Calculated properties

Q: What does vdW-DF-cx give for calcite-type GaBO3 in R-3c?
A: The average volume per atom is 8.7 Å^3/atom.
Measurements on it find a volume of 8.53 Å³/atom (100 K, diffraction).

Task: estimate the HSE06 hybrid DFT result for CuLaOS in P4/nmm, #129 (on the r2SCAN structure).
Answer: calculated bandgap 2.88 eV
In experiments on it, the band gap is 3.14 eV (tetragonal layered CuLaOS-type, powder, optical absorption edge).

Task: estimate the PBEsol with ACBN0's U's result for enargite-type Cu3PS4 (on the r2SCAN structure).
Answer: calculated bandgap 1.76 eV

Q: What does vdW-DF-cx give for Br3Ga in P21/c, #14?
A: The average volume per atom is 32.6 Å^3/atom.
In the lab, Br3Ga (P21/c) shows a volume of 32.76 Å³/atom (diffraction).

Task: estimate the DFT (PBE) result for C2CoLu in Amm2, #38.
Answer: formation energy per atom -0.33 eV per atom

Q: What does r2SCAN meta-GGA give for fluorite-type AuGa2?
A: The formation energy per atom is -0.22 eV per atom.

Q: What does BLYP give for H-phase AlNTi2?
A: The c33 is 259 GPa, the c44 is 112 GPa and the c66 is 108 GPa.

Task: estimate the DFT-LDA result for Fe4P12Pr in Im-3, #204.
Answer: c33 370 GPa, c44 125 GPa and c66 125 GPa

Q: What does LAK give for Ge2Na2Se6Zn in I4/mcm, #140?
A: The formation energy per atom is -0.72 eV per atom.

Task: estimate the revPBE result for B2 NiAl in Pm-3m.
Answer: bulk modulus B_0 153 GPa
As measured, it has a bulk modulus of 166 GPa.

Q: What does revPBE+D3 give for CCr2Ga in P63/mmc, #194?
A: The a-axis length is 2.829 Å and the lattice parameter c is 12.395 Å.
As measured, CCr2Ga (P63/mmc) has a = 2.88, c = 12.61 Å.

Q: What does r2SCAN+rVV10 give for carobbiite (FK)?
A: The orientation-averaged shear modulus G is 18.7 GPa, the tensile modulus (isotropic) is 48.1 GPa, the ν_iso is 0.288, the c11 is 85.6 GPa, the c12 is 14.1 GPa and the c13 is 14.1 GPa.
When it is measured, the shear modulus is 16.7 GPa (rock salt, 295 K, Hill average of single-crystal constants, ultrasonic pulse), the Young's modulus is 41 GPa, the Poisson's ratio is 0.274 (298 K), the C11 is 65.6 GPa (NaCl type, single crystal, 298 K) and the C12 is 14.6 GPa (single crystal, 300 K).

Task: estimate the r2SCAN meta-GGA result for GeLi2O3 in Cmc21, #36 (on the r2SCAN+D4 structure) (remark: of the electrons alone, at long wavelengths).
Answer: RI 1.69 and linear birefringence 0.0352
As measured, GeLi2O3 (Cmc21) has a refractive index of 1.7 (at 589 nm).

Q: What does r2SCAN meta-GGA give for α-Sc?
A: The total magnetic moment per atom is 0.68 μ_B/atom.

Q: What does optB86b-vdW give for Cd3As2 in I41/acd?
A: The formation energy per atom is -0.05 eV per atom.
In experiments on Cd3As2 (I41/acd), the formation enthalpy is -9.1 kcal/mol (tetragonal, 298 K).

Q: What does HSEsol give for KTaO3 in Pm-3m?
A: The frequency of the highest optical mode at Γ with LO–TO splitting is 827 cm^-1.

Task: estimate the vdW-DF-cx result for Bi2O6Sr in P-31m, #162.
Answer: a-axis length 5.595 Å and lattice parameter c 5.338 Å
Experimentally, it has a = 5.541, c = 5.34 Å (diffraction).

Task: estimate the PBE+U result for CrO4Pb in P21/c, #14.
Answer: average volume per atom 15.6 Å^3/atom
When it is measured, the volume is 14.67 Å³/atom (diffraction).

Q: What does HSE06 hybrid DFT give for As2Zn3 in P42/nmc, #137?
A: The formation energy per atom is -0.23 eV per atom.
Experimentally, As2Zn3 (P42/nmc) has a formation enthalpy of -136 kJ/mol, or -0.282 eV/atom.

Task: estimate the r2SCAN+rVV10 result for EuCdGeS4 in Ama2 (remark: in its own antiferromagnetic order).
Answer: total magnetic moment per atom 0.00 μ_B/atom

Task: estimate the r2SCAN meta-GGA result for sulvanite Cu3S4V in P-43m, #215.
Answer: a-axis length 5.386 Å
Measurements on it find a = 5.391 Å (sulvanite, X-ray diffraction).

Q: What does MS2 give for Al2O4Sr in P21, #4?
A: The a-axis length is 5.162 Å, the unit-cell edge length b is 8.797 Å, the lattice parameter c is 8.437 Å and the unit cell parameter beta is 93.51 deg.
In the lab, Al2O4Sr (P21) shows a = 8.444, b = 8.822, c = 5.16 Å (298 K, powder diffraction, on the paper's own axes).

Task: estimate the vdW-DF-cx result for Ca3LiO6Os in R-3c, #167.
Answer: longitudinal sound speed 6.07 km/s, transverse elastic wave velocity 3.43 km/s and Debye temperature θ_D 497 K

Task: estimate the r2SCAN+rVV10 result for Be2O4Si in R-3, #148.
Answer: static dielectric constant ε_0 5.9
When it is measured, the static permittivity is 6.22.

Task: estimate the B3LYP result for Heusler HfRu2Sn in Fm-3m, #225.
Answer: calculated bandgap 0.56 eV

Task: estimate the optB86b-vdW result for gamma′-AlNi3 in Pm-3m, #221.
Answer: average volume per atom 11.1 Å^3/atom

Q: What does DFT-LDA give for AlCTi2 MAX phase?
A: The average volume per atom is 13.3 Å^3/atom.

Q: What does revPBE give for chromite (Cr2FeO4)?
A: The spin moment at the Fe site is 3.15 μ_B and the spin moment at the Cr site is 2.43 μ_B.

Q: What does DFT (PBEsol) give for CsGdHgSe3 in Cmcm, #63?
A: The formation energy per atom is -1.26 eV per atom.

Q: What does optB88-vdW give for Au2Er in I4/mmm, #139?
A: The average volume per atom is 20.6 Å^3/atom.
In the lab, it shows a volume of 19.94 Å³/atom (diffraction).

Q: What does rev-vdW-DF2 give for AgBiP2S6 in P-1, #2?
A: The a-axis length is 6.417 Å, the unit-cell edge length b is 7.181 Å, the lattice parameter c is 9.600 Å, the α is 92.23 deg, the unit cell parameter beta is 91.43 deg and the interaxial angle gamma is 95.41 deg.
When it is measured, a = 6.383, b = 7.144, c = 9.537 Å (single crystal, 298 K, single-crystal X-ray diffraction, on the paper's own axes).

Q: What does PET-OMat (a learned potential that was trained on PBE), at its own relaxed structure and not DFT's give for γ-InSe in R3m?
A: The average volume per atom is 33.0 Å^3/atom.